Computed values

NbSe₃ (P2₁/m, no. 11) by r2SCAN+D3(BJ) → formation energy per atom -0.8 eV atom⁻¹
ZrTeHI (R3m, no. 160) by rev-vdW-DF2 → formation energy per atom -1.0 eV atom⁻¹
HfSeBr₂ (R3m, no. 160) by RPA@r2SCAN → formation energy per atom -1.0 eV atom⁻¹
PbTiTeO₆ (P6̄c2, no. 188) by mBEEF → formation energy per atom -2.0 eV atom⁻¹
Ru₂Co₂Ni₃ (Cmmm, no. 65) by DFT (PBEsol) → formation energy per atom 0.2 eV atom⁻¹
TiNi₂Zn (P4/mmm, no. 123) by HSE06 hybrid DFT → formation energy per atom -0.3 eV atom⁻¹
Ti₂Co₄AgIr (P4/mmm, no. 123) by DFT (PBEsol) → formation energy per atom -0.2 eV atom⁻¹
GaAl₄PAs₄ (R3m, no. 160) by DFT-LDA → formation energy per atom -0.5 eV atom⁻¹
MoWB (P4/mbm, no. 127) by DFT-LDA → formation energy per atom -0.3 eV atom⁻¹
AuIn₂AsS₂ (I4̄m2, no. 119) by r2SCAN meta-GGA → formation energy per atom -0.4 eV atom⁻¹
CsCl-type UAs by DFT-LDA → formation energy per atom -0.4 eV atom⁻¹ [measured: UAs (Fm-3m): formation enthalpy -234.3 kJ/mol (298.15 K, National Bureau of Standards selected thermochemical value)]
La₂AlLuO₆ (Pm, no. 6) by DFT (PBEsol) → formation energy per atom -3.4 eV atom⁻¹
Mg₂GaAl₂ (P2/m, no. 10) by RPA@r2SCAN (remark: doubtful: it includes the strain energy of another functional's geometry) → formation energy per atom 0.0 eV atom⁻¹
In₅AlP₄As₂ (P3m1, no. 156) by DFT (PBEsol) → formation energy per atom -0.2 eV atom⁻¹
Rh4NiAgZn6 (I4/mmm) by r2SCAN meta-GGA → formation energy per atom -0.3 eV atom⁻¹
ZrNbMo₂Si₂ (Pmn2₁, no. 31) by vdW-DF-cx (remark: doubtful: it includes the strain energy of another functional's geometry) → formation energy per atom -0.6 eV atom⁻¹